DFT results

According to HSE, triclinic Na4O5W [P-1] has an εs of 13.3. At the anisotropic Eliashberg theory in PBEsol level, cubic BaMg [Pm-3m] shows an anisotropic Eliashberg Tc of 0.0 K. According to r²SCAN, tetragonal PdRhZr4 [I422] has a total magnetic moment per atom of 0.00 μ_B/atom. At the GGA-PBEsol level, trigonal Y3ZrC2H4 [P-3m1] shows a thermal pressure coefficient at 300 K (PBEsol) of 3.36 MPa/K and a PBEsol magnitude of the mean linear thermal expansivity at T = 300 K of 10.2 ppm/K. At the r2SCAN+rVV10 level, triclinic Ba2N3 [P-1] shows a formation energy from the elements of -0.70 eV per atom. According to r²SCAN, tetragonal Ni2P2Rb [I4/mmm] has a ρph(300 K) along the best-conducting direction (r2SCAN) of 19.39 μΩ·cm, a resistivity ratio of the least conductive to the most conductive direction at the r2SCAN level of 33.50, an electrical resistivity due to phonon scattering at 77 K, calculated with Ziman's formula and the r2SCAN functional of 4.68 μΩ·cm, a phonon-limited temperature coefficient of resistivity α (r2SCAN, 300 K) of 0.367 % per K, a Drude relaxation time at 300 K of 7.5 fs and an intraband plasma energy at the r2SCAN level of 4.77 eV. At the LDA level, tetragonal BaRu2Sb2 [I4/mmm] (compare: mixture) shows a volume V calculated within the local density approximation (LDA) of 22.83 Å³ per atom and a formation energy in the local density approximation of -0.428 eV per atom. According to RPBE against the same structure, tetragonal lutetium digermanate (compare: structure) has a DFT-RPBE total energy minus that of the lower structure reported for this attempt of -37 meV/atom. At the HSE level, orthorhombic Br2NbSe2Ta [Pmn21] shows a calculated Eg^dir of 1.17 eV. According to r2SCAN, from the optical spectrum, AgPTe2 [R-3m] has a Drude plasma frequency of 4.46 eV. At the r²SCAN level, monoclinic Ho2MgO6Ti [P21] (remark: 4f moments left out) shows a total magnetic moment per atom of 0.00 μ_B/atom. According to r²SCAN, trigonal Ta2Tc3Zr [P-3m1] has a density of 12.59 g/cm3, a cohesive energy (E_coh) of 7.25 eV per atom and a DOS at the Fermi level of 0.469 per eV per atom. At the GGA-PBEsol level, hexagonal Ga2Th [P6/mmm] shows a square-wire resistivity ρ (w = 8 nm, T = 300 K) of 51.4 μΩ·cm. According to r²SCAN, NaCu2S2 [Pnnm] has a minimum principal-axis plasma energy ħω_p,min of 1.15 eV, an α_sol (flat surface) of 63 % and a plasma frequency anisotropy ωp,mid/ωp,max along the principal axes of 0.77. According to r²SCAN, MgPdCd [Pnma] has an α_sol (flat surface) of 26 %, a quasi-static Q_LSPR (−ε1/ε2) at 633 nm of 1.69, a reflectance at 633 nm of 79 % and a visible light transmittance of a film 10 nm thick of 42 %. At the r2SCAN+rVV10 level, hexagonal Ho2SbTe [P-6m2] (remark: 4f moments left out) shows a total magnetic moment per atom of 0.00 μ_B/atom. According to HSE, rhombohedral CoS2Tl [R-3m] has a calculated E_gap of 0.00 eV. At the r2SCAN+rVV10 level, tetragonal CaPb [P4/mmm] shows a formation energy from the elements of -0.66 eV per atom. Experimentally, it has a formation enthalpy of -119.66 kJ/mol (298 K). According to HSE, rhombohedral cadmium metasilicate [R-3] has a calculated E_gap of 4.18 eV. Measurements on CdSiO3 (P21/c) find a band gap of 5.1 eV (powder, 10 K, synchrotron UV-VUV luminescence excitation edge). According to r²SCAN, γ-titanium monohydride [P42/mmc] has an intraband plasma energy at the r2SCAN level of 3.27 eV, a ρ(300 K) for 8 nm × 8 nm wire from r2SCAN of 22.2 μΩ·cm, an electrical resistivity due to phonon scattering at 77 K, calculated with Ziman's formula and the r2SCAN functional of 3.57 μΩ·cm, a phonon-limited temperature coefficient of resistivity α (r2SCAN, 300 K) of 0.38 % per K, a Drude relaxation time at 300 K of 14.8 fs and a resistivity ratio of the least conductive to the most conductive direction at the r2SCAN level of 3.26. At the r²SCAN level, rhombohedral S2TiTl [R-3m] shows a total magnetic moment per atom of 0.00 μ_B/atom. According to r²SCAN, tetragonal lithium tetrahydridoborate [I-4] has a formation energy from the elements of -0.35 eV per atom. Measurements on LiBH4 (Pnma) find a formation enthalpy of -184.7 kJ/mol (298 K). According to r2SCAN+rVV10, tetragonal OPb2Se [P4/nmm] has a total magnetic moment per atom of 0.00 μ_B/atom. According to r²SCAN, Ba2CaNb3O9 [P-3m1] has a total magnetic moment per atom of 0.00 μ_B/atom.